Calculated properties

alpha-AgGaO2 (space group R-3m), +2% uniaxial strain along [11-20], other dimensions held
functional: DFT (PBEsol)
remark: without LO-TO splitting
highest Γ-point phonon frequency: 640 cm⁻¹
observed: unstrained AgGaO2 (3-layer polytype, R-3m): highest zone-centre phonon = 674 cm⁻¹ (powder, Raman)

YAgSSe (space group Cmm2), +2.25% axial strain along [010] at fixed cross-section
functional: DFT (r2SCAN)
remark: without LO-TO splitting
highest Γ-point phonon frequency: 296 cm⁻¹

hexagonal dicobalt germanide
functional: PET-OMat-S (machine-learned potential)
remark: without LO-TO splitting
highest Γ-point phonon frequency: 303 cm⁻¹

Ti2AgH2 (space group I4/mmm)
functional: DFT (r2SCAN)
remark: without LO-TO splitting
highest Γ-point phonon frequency: 1360 cm⁻¹

Ca2IrH5 (space group I4mm)
functional: DFT (PBEsol)
remark: without LO-TO splitting
highest Γ-point phonon frequency: 1976 cm⁻¹

LaPtSbO6 (space group P312)
functional: DFT (r2SCAN)
remark: without LO-TO splitting
highest Γ-point phonon frequency: 678 cm⁻¹

V2WGe2Si4 (space group C222)
functional: PET-MAD-S 1.6 (machine-learned potential)
remark: without LO-TO splitting
highest Γ-point phonon frequency: 450 cm⁻¹

MgY3S (space group Pm-3m)
functional: MACE-MPA-0 (machine-learned potential)
remark: without LO-TO splitting
highest Γ-point phonon frequency: 367 cm⁻¹

Sc2AlN3 (space group I4/mmm), +1.5% [001] uniaxial strain
functional: DFT (PBEsol)
remark: without LO-TO splitting
highest Γ-point phonon frequency: 686 cm⁻¹

CdBe3STe3 (space group R3m)
functional: DFT (PBEsol)
remark: without LO-TO splitting
highest Γ-point phonon frequency: 501 cm⁻¹

MgZnSn2As4 (space group I-4), -1% equibiaxial strain in (100)
functional: DFT (PBEsol)
remark: without LO-TO splitting
highest Γ-point phonon frequency: 305 cm⁻¹

BeAg2GeTe3Se (space group P1), -1.5% equibiaxial strain in (001)
functional: PET-OMAD-S (machine-learned potential)
remark: without LO-TO splitting
highest Γ-point phonon frequency: 469 cm⁻¹